[r2SCAN meta-GGA] cubic copper cobalt chromium sulfide CuCoCr4S8 (space group No. 216): optical dielectric constant (real part, 633 nm) = 7.5, imaginary part of the dielectric function at 633 nm = 3.4
[r2SCAN+U+rVV10] aubertite (CuAl(SO4)2Cl·14H2O): volume = 9 Å3/atom [lab value: volume 9.32 Å³/atom (diffraction)]
[r2SCAN+rVV10 shifted to the HSE06 gap] monoclinic mercury gold sulfide HgAu2S2 (space group No. 12): calculated E_onset − Eg = 0.54 eV, absorption threshold for vertical transitions at α = 10 μm⁻¹ = 3.17 eV, absorption coefficient at 589 nm from direct transitions = 0.00 per μm, photovoltaic efficiency limit of a 0.5 μm film from direct optical transitions = 8.4 %
[r2SCAN meta-GGA] orthorhombic intermetallic Pd3Au2In8 (space group No. 65): Im ε_inter at ħω = 3 eV = 9.0, Im ε_inter at ħω = 5 eV = 4.1